Simulation summary

Compound  Space group  Method  Remark  Cell volume per atom [Å^3/atom]  lab value
Ag-Zn-Al compound Ag4Zn5Al  P4/mmm, tetragonal  PET-MAD-S 1.6 (machine-learned potential)  -  16  -
copper lead telluride Cu2PbTe3  Cm, monoclinic  DFT (PBEsol)  -  29  -
La2O  P4/mmm  DFT (PBEsol)  -  22  -
In2Ga2As3Sb  Cm  r2SCAN meta-GGA  -  27  -
Rb2TlAs  Amm2  r2SCAN meta-GGA  -  40  -
Hg3SeTe2  I-4m2, tetragonal  Stillinger-Weber (force field)  -  32  -
yttrium scandium oxide YScO2  R-3m, rhombohedral  DFT (PBEsol)  -  16  -
ordered Cs0.5Rb0.5SrCl3  Cmmm, orthorhombic  TPSS  -  36  -
Ba-Ag compound Ba2Ag  Pnma, orthorhombic  DFT (PBEsol)  -  44  -
CaCu3Si2Ge2O12  C2/m  GAM  -  9  -
Zr3Te2Se  R32, rhombohedral  DFT (PBEsol)  -  22  -
calcium cobalt copper oxide Ca2CoCuO4  Cmmm, orthorhombic  r2SCAN+rVV10  doubtful  12  -
Rh6Al6Si2Ge  R-3, rhombohedral  DFT (PBEsol)  -  15  -
ScNbO4  Cmcm  HSE06 hybrid DFT  -  14  -
Rb2FeH4  I4/mmm  MACE-MPA-0 (machine-learned potential)  -  21  -
lanthanum copper cobalt germanide La2CuCoGe4  Pm, monoclinic  HSE06 hybrid DFT  -  20  -
thallium copper zirconium selenide TlCuZrSe3  Cmcm, orthorhombic  MACE-MPA-0 (machine-learned potential)  -  25  -
ordered ScSbSe0.5S2.5  Pm, monoclinic  PET-OMat-S+D3(BJ) (machine-learned potential)  -  23  -
Rh3Cu7  C2/m  DFT (PBEsol)  -  12  -
lead zirconium selenide PbZrSe3  Pnma, orthorhombic  SevenNet-l3i5 (machine-learned potential)  -  28  -
ordered Mg0.2Zn0.8Se0.2Te0.1S0.7  Pm, monoclinic  r2SCAN meta-GGA  -  22  -
strontium nickel copper silicide SrNiCuSi  R3m, rhombohedral  SevenNet-0 (machine-learned potential)  -  19  -
TaMnRuGa  F-43m  DFT (PBEsol)  -  14  -
ordered In2BiSe0.25S0.75  C222, orthorhombic  PET-OMat-S (machine-learned potential)  -  28  -
tantalum silver fluoride Ta2AgF12  P-1, triclinic  r2SCAN+D3(BJ)  -  14  volume 14.84 Å³/atom (diffraction)
magnesium cadmium selenide Mg2CdSe3  Cc, monoclinic  HSE06 hybrid DFT  -  27  -
Ga2BN2P  Imm2, orthorhombic  r2SCAN meta-GGA  -  12  -
barium silver gallium germanide BaAgGaGe2  I-4m2, tetragonal  DFT (PBEsol)  -  22  -
Y-Ni-Ga-Al compound YNi4Ga2Al  R-3m, rhombohedral  DFT (PBEsol)  -  14  -
Ca2AuO2Br  R-3m  DFT (PBEsol)  -  19  -
strontium iridium oxide Sr3IrO6  C2/m, monoclinic  DFT (PBEsol)  -  15  -
indium gallium aluminum telluride In3GaAl2Te6  Cm, monoclinic  rev-vdW-DF2  -  33  -